Computed values

We ran r²SCAN on Fe7Ni (Fm-3m) (remark: not the ground state) and found that its calculated band gap is 0.00 eV.
We ran PET-OMat-S (machine-learned potential) on UPb (P4/mmm) (remark: doubtful: it relaxed to a cell whose proportions differ from the given one's by over 8%) and found that its volume per atom is 27.3 A^3/atom. When UPb (I41/amd) is measured, the volume is 27.57 Å³/atom (diffraction).
When Zn2CrS4 (I-42m) is calculated with LDA, the highest spin magnetic moment among all atomic sites is 1.831 μ_B.
We ran HSE06 on Y2IrCo3 (R-3m) and found that its formation enthalpy is -0.48 eV atom⁻¹.
We ran DSH on TiSHCl (R3m) and found that its calculated band gap is 2.42 eV.
When Pt3CuGe6 (R-3m) is calculated with mBEEF, the N(E) within ~0.2 eV of EF is 0.327 states/eV per atom.
We ran rVV10 on MnPt2Al (Cmmm) (remark: not the ground state) and found that its N(E) within ~0.2 eV of EF is 0.434 states/eV per atom, its average electron speed at the Fermi level is 4.520 10⁵ m/s, its spin polarisation near the Fermi level is -11.19 %, its highest spin magnetic moment among all atomic sites is 3.764 μ_B and its mL (most magnetic element) is 0.057 μ_B.
When Mg2GeO4 (Fd-3m) (at 5 GPa) is calculated with r2SCAN+D3(BJ), the volume per atom is 9.7 A^3/atom. Experiment gives Mg2GeO4 (Fd-3m) at ambient pressure a volume of 10.01 Å³/atom (diffraction).
When Ga7AlTeSe7 (P3m1) is calculated with HSE06+D3, the calculated band gap is 1.47 eV.
When D0a TaNi3 is calculated with PBEsol+DMFT, the highest long-lived on-site d-electron moment in the paramagnetic (PM) phase is 0.059 μ_B, the max. d-shell μ_inst is 1.035 μ_B and the quasiparticle mass enhancement factor m*/mb is 1.261.
When Nb (Cccm) is calculated with LDA, the volume per atom is 17.4 A^3/atom. When Nb (Im-3m) is measured, the volume is 18.56 Å³/atom (diffraction).
When PtCo3 (Pm-3m) (-0.8% biaxial strain in the (110) plane) is calculated with PET-OMat-S (machine-learned potential), the strain energy per atom is 2.231 meV per atom and the average in-plane stress (tensile positive) is -4.289 GPa.